Computed values

DFT (PBEsol) predicts that AlW2Sb3 (P-4m2) has a near-Fermi-level density of states (DOS, window half-width ≈ 0.2 eV) of 0.788 states/eV per atom, a Drude ħω_p (rms average over x, y and z) of 3.060 eV, an in-plane Drude plasma frequency of 3.288 eV, an unscreened plasma frequency along c of 2.542 eV, a directionally averaged resistivity–mean free path product of 17.42 10⁻¹⁶ Ω m² and a ρ0λ within the basal plane of 14.11 10⁻¹⁶ Ω m². DFT (r2SCAN) gives Pb2Ca6NF (Fm-3m) an electron band mass of 0.09 m_0. r2SCAN-L gives HfTaN (Cmmm) (on the lattice of HfZrN) a near-Fermi-level density of states (DOS, window half-width ≈ 0.2 eV) of 0.547 states/eV per atom. DFT (PBEsol) predicts that Si4C3Ge (Pmm2) (at p = 3 GPa) has a near-Fermi-level density of states (DOS, window half-width ≈ 0.2 eV) of 0.100 states/eV per atom. In experiments on GeTe (Fm-3m), the volume is 27.16 Å³/atom (diffraction). SCAN+rVV10 predicts that GeTe (Cmc21) has an atomic volume of 30 Å^3/atom. DFT (r2SCAN) predicts that InAl2Co3Ir3Sc3 (Imm2) has an atomic volume of 15 Å^3/atom. HSE06+D3 predicts that AsSI (P21/m) has an average distance from the I site to its 3 nearest neighbors of 3.075 Å. MACE-MPA-0+D3(BJ) (machine-learned potential) gives Hg2Mg3ZnS4Se2 (Pm) a Hill shear modulus of 14.23 GPa, an isotropic Young's modulus in the Voigt–Reuss–Hill (VRH) scheme of 39.34 GPa, a maximum zone-centre vibrational frequency of the computational cell of 336.5 cm^-1, an E_mix (ref. HgZn2S2Se and HgMg2S2Se, both R3m) of 5.156 meV per atom, a Poisson's ratio (Hill) of 0.382 and a vL (polycrystal) of 3.969 km/s.